DFT results

## Ti3Ag in No. 221, +2% biaxial strain parallel to (001)
PET-OMat-S (machine-learned potential) results
volume: 17.4 Å³ per atom
lab value: unstrained Ti3Ag (P4/mmm): volume = 17.31 Å³/atom (diffraction)